DFT results

When Ti3Co6NiPt2 (C2/m) is calculated with GGA-PBEsol, the magnetic moment is 0.38 μB/atom.

We ran HISS on TaRuFeZn (Imm2) and found that its magnetic moment is 0.28 μB/atom.

We ran PBEsol+U on EuAgSn3 (I4mm) and found that its magnetic moment is 1.41 μB/atom.

We ran LDA on TbRu2B2 (I4/mmm) and found that its magnetic moment is 1.21 μB/atom.

We ran GGA-PBEsol on La2Cr2O3S2 (I4/mmm) (remark: not the ground state) and found that its magnetic moment is 0.40 μB/atom.

When K2RuBr6 (Fm-3m) is calculated with LAK, the magnetic moment is 0.22 μB/atom.

When CoNiZnSn (F-43m) is calculated with LDA, the magnetic moment is 0.00 μB/atom.

When FeCo2Ir6 (P-31m) is calculated with r²SCAN (remark: not the ground state), the magnetic moment is 0.76 μB/atom.

We ran r2SCAN+rVV10 on HfCrSi2C4 (P3m1) (on the lattice of HfTaSi2C4) and found that its magnetic moment is 0.25 μB/atom.

We ran HSE06 on Nb3CrC4 (Pm-3m) (+1% biaxial strain in the (001) plane) and found that its magnetic moment is 0.30 μB/atom.

When GdGaO3 (C2/m) is calculated with HISS, the magnetic moment is 1.40 μB/atom.

When Ca2VO4 (I4/mmm) is calculated with LDA, the magnetic moment is 0.11 μB/atom.

When Rh2FeAl (P4/mmm) is calculated with AM05, the magnetic moment is 1.05 μB/atom.

We ran GGA-PBEsol on FeCo3Mn4 (Im-3m) and found that its magnetic moment is 1.86 μB/atom.

When LiFeZrSnO6 (R3) is calculated with r2SCAN0 (remark: not the ground state), the magnetic moment is 0.50 μB/atom.

We ran GGA-PBEsol on Ir3Co (Pm-3m) (on the lattice of Ir3Rh) and found that its magnetic moment is 0.00 μB/atom.

When TiVS2Se2 (P-3m1) is calculated with LDA, the magnetic moment is 0.00 μB/atom.

We ran TM on MgMnSn (P4/nmm) and found that its magnetic moment is 1.17 μB/atom.

When Cr2FeAl (Pmmm) is calculated with AM05, the magnetic moment is 0.00 μB/atom.

Measurements on FePt (P4/mmm) find a net moment of 1.7 μB/atom. We ran LDA on L10 FePt (P4/mmm) and found that its magnetic moment is 1.56 μB/atom.

Experimentally, unstrained MnPt3 (Cu3Au type, Pm-3m) has a saturation moment per atom of 1.01 μB (0 K, ordered state). We ran PBEsol+SOC on L12 MnPt3 (Pm-3m) (+0.8% biaxial strain in the (110) plane) and found that its magnetic moment is 1.04 μB/atom.

We ran HSE06 on VZn3 (Fm-3m) and found that its magnetic moment is 0.63 μB/atom.

When Fe3CoMn2 (P4/mmm) (at 5 GPa) is calculated with r²SCAN (remark: doubtful), the magnetic moment is 0.68 μB/atom.

We ran vdW-DF2 on Nb3FeRh2 (P4/mmm) and found that its magnetic moment is 0.15 μB/atom.